First-principles data

## GaNbSe4 (P2/m)
PBE+D3(BJ) results
average volume per atom: 22.1 Å^3/atom

## 6H-silicon carbide, initial space group P63mc, form 2
DFT-PBEsol results
average volume per atom: 10.5 Å^3/atom
observed: volume 10.36 Å³/atom (6-layer polytype, diffraction)

## stannous oxide, two-dimensional structure
PBE+D3 results
EA: 2.31 eV

## NiSi2 (Fm-3m), +1.5% biaxial strain in the (111) plane
DFT-PBE results
lattice parameter a: 5.477 Å
mass density: 4.646 g/cc
average nearest-neighbor distance: 2.351 Å
minimum first-shell distance around Ni: 2.351 Å
d_max from Ni to its first coordination shell: 2.379 Å
out-of-plane strain ε⊥ for the (111) orientation: -1.207 %
observed: unstrained NiSi2 (cubic, Fm-3m): density 4.83 g/cm³ (298 K); unstrained NiSi2 (fluorite, Fm-3m): a = 5.395 Å

## In2GaPAs2 (Cm), +1% biaxial strain in the (001) plane
HSE06+D4 results
remark: doubtful: the step to a band edge, which was taken from another method's bands, may not hold here
calculated minimum direct energy gap: 0.887 eV

## wurtzite AlP (P63mc)
DFT-PBEsol results
calculated band gap Eg: 1.82 eV
observed: AlP (F-43m): band gap 2.5 eV (300 K)

## PbCdF4 (P4/mmm)
GW (G0W0 from LDA) results
calculated band gap Eg: 5.22 eV

## ScAgCrO4 (Imma)
DFT (r2SCAN) results
maximum site-projected spin moment: 2.540 Bohr magnetons

## RuSi2 (Fm-3m), constrained to the CoSi2 lattice
PET-OMat-S (machine-learned potential) results
bulk modulus B0: 359 GPa

## Fe5Co4Pd (P4/mmm)
MS2 results
average DOS within approximately ±0.2 eV of the Fermi level: 0.514 states/eV per atom
spin polarization near EF: -48.30 %
maximum site-projected spin moment: 3.033 Bohr magnetons

## Fe2Co4InPb (R-3m)
DFT (LDA) results
maximum site-projected spin moment: 3.036 Bohr magnetons

## In2Ga2SeTe3 (Fmm2)
DFT-PBE results
d_max from Te to its first coordination shell: 2.687 Å

## copper gallium oxide (I4mm), at 8 GPa
PBE+D3(BJ) results
mean Fermi velocity ⟨vF⟩: 5.213 10⁵ m/s

## SrCeO3 (P3m1), -1.5% biaxial strain in the (0001) plane
DFT-PBE results
remark: without LO-TO splitting
maximum zone-center phonon frequency (no LO-TO splitting): 497 cm⁻¹

## PbO, sheet
DFT-PBEsol results
EA: 2.05 eV

## platinum diselenide, two-dimensional structure
DFT-PBE results
IP: 5.73 eV